Calculated properties

- monoclinic ordered Sn$_{0.875}$Ge$_{0.125}$O$_2$ in #5: r2SCANh theoretical bandgap 3.04 eV
- orthorhombic ZrTaN$_3$ in #62: G0W0 with spin-orbit coupling theoretical bandgap 0.42 eV
- rhombohedral Sr$_3$Lu$_4$O$_9$ in #146: HSE06 theoretical bandgap 5.00 eV
- monoclinic Na$_2$In$_2$GeSe$_6$ in #9: HSE06 theoretical bandgap 2.44 eV [measured: band gap = 2.47 eV (monoclinic)]
- TaNbO2N2 in P21: HSE06 theoretical bandgap 2.88 eV
- Li2CdTiO4 in P4122: G0W0 with spin-orbit coupling theoretical bandgap 4.72 eV
- orthorhombic BaTeS$_3$ in #62: HSE06 theoretical bandgap 2.68 eV
- kesterite AgCuZnSnS$_4$: HSE06 theoretical bandgap 1.35 eV [measured: AgCuZnSnS4 (I-4): band gap = 1.57 eV (film, reflectance)]
- Sr2GaTaO6 in I4/m: HSE06 theoretical bandgap 5.70 eV
- cubic magnesium telluride in #216: DD-RSH-CAM with spin-orbit coupling theoretical bandgap 3.75 eV [measured: band gap = 3.4 eV (zincblende, direct, low temperature)]
- Bi2OTe2 in P4/nmm: HSE06+D3 theoretical bandgap 0.83 eV
- monoclinic Sr$_7$Mg$_{16}$CrP$_{16}$ in #12: r2SCANh theoretical bandgap 1.18 eV